1. Al3In2Ti3 in Amm2, in the unit cell of Mg3Ti3In2: r2SCAN meta-GGA magnetic moment 0.2 μ_B/atom
2. Sb2TiW5 in P-4m2: r2SCAN meta-GGA E_form 0.3 eV atom⁻¹
3. AsCu3SSe3 in R3m: PET-OMat-S (machine-learned potential) bulk elastic modulus 66 GPa
4. SrInAlTe2Se2 in Pnc2: r2SCAN meta-GGA V/N 32 Å^3/atom
5. SnTe in Pnma: r2SCAN meta-GGA highest zone-center phonon frequency of the computed cell 145.3 cm^-1
6. Pb3Si2Sn3 in P3m1, (0001) biaxial strain, ε = +1%: SCAN D(E) averaged from about 0.2 eV below to about 0.2 eV above EF 0.188 states/eV per atom
7. PbSO in P21212: r²SCAN+rVV10 (remark: without LO-TO splitting) highest Γ-point phonon frequency 520 cm^-1
8. 2H-AlP, at 0.5 GPa: r2SCAN meta-GGA computed minimum vertical band gap 2.949 eV; vs experiment: AlP (zincblende, F-43m) at ambient pressure: smallest direct gap = 3.58 eV (300 K)
9. Ni3WZn2 in P4/mmm: DFT (PBEsol) lowest zone-center optical phonon frequency (negative if imaginary) 95.85 cm^-1, phonon-limited basal-plane resistivity at 300 K 11.52 micro-ohm cm, c-axis electron-phonon resistivity at 300 K 11.81 micro-ohm cm, total EPC strength λ 0.255, electron mean free path at 300 K 10.03 nm
10. TaMoSi in P-62m: DFT (PBEsol) E_form -0.6 eV atom⁻¹
11. B2 CoFe, (110) biaxial strain, ε = +2.4%: HSE06 hybrid DFT computed Eg 0.0 eV; vs experiment: unstrained CoFe (phase not stated): band gap = 0 eV (metallic, no gap)
12. ordered Mg0.5Zn0.5Te in I-42d: HSE06 hybrid DFT computed minimum vertical band gap 2.684 eV
13. Al2Co3W in P4/mmm, (001) biaxial strain, ε = -1.5%: HSE06 hybrid DFT V/N 11 Å^3/atom
14. As7NSn4 in R3: HSEsol D(E) averaged from about 0.4 eV below to about 0.4 eV above EF 0.222 states/eV per atom
15. NiPtY2 in P4/mmm: DFT (PBEsol) D(E) averaged from about 0.2 eV below to about 0.2 eV above EF 0.638 states/eV per atom, Voigt–Reuss–Hill shear modulus 40.25 GPa, E_Hill 107.2 GPa, elastic stiffness coefficient c11 165.6 GPa, elastic stiffness coefficient c12 73.65 GPa, elastic stiffness coefficient c13 78.87 GPa
16. AlCuTi in Imma: optB88-vdW (remark: doubtful: it includes the strain energy of another functional's geometry) E_form -0.3 eV atom⁻¹
17. half-Heusler GaPtTa, -2% uniaxial strain parallel to [110]: r2SCAN meta-GGA theoretical density 13.66 g/cm³, mean nearest-neighbour (NN) spacing 2.592 angstrom, smallest first-neighbour distance of platinum 2.592 angstrom, longest Pt–neighbour distance in the first coordination sphere 2.610 angstrom, mean strain normal to the load axis 0.663 %
18. AuNCO in Cmcm: DFT-LDA (remark: doubtful: it relaxed to a cell whose proportions differ from the given one's by over 8%) computed Eg 1.1 eV
19. AgSiZr2 in P4/mmm: PET-MAD-S 1.6 (machine-learned potential) lowest zone-center optical phonon frequency (negative if imaginary) 106.0 cm^-1
20. B2 FeSi, (111) biaxial strain, ε = +2%: WC (remark: without LO-TO splitting) highest Γ-point phonon frequency 373 cm^-1; vs experiment: unstrained FeSi (cubic B20, P213): highest zone-centre phonon = 436 cm⁻¹ (Raman scattering)
21. CoGeMn2 in F-43m, +1.5% strain along [001], no Poisson relaxation: CHGNet 0.3.0 (machine-learned potential) lowest zone-center optical phonon frequency (negative if imaginary) -50.91 cm^-1
22. baddeleyite-type NNbO, (010) biaxial strain, ε = +0.5%: OFR2 computed Eg 1.7 eV; vs experiment: NNbO (P21/c): band gap = 2.1 eV (film)
23. CsSScSe in R3m: PET-OMAD-S (machine-learned potential) (remark: without LO-TO splitting) highest Γ-point phonon frequency 302 cm^-1
24. ZnTa2O6 in Imm2: DFT-LDA (remark: doubtful: it includes the strain energy of another functional's geometry) E_form -2.9 eV atom⁻¹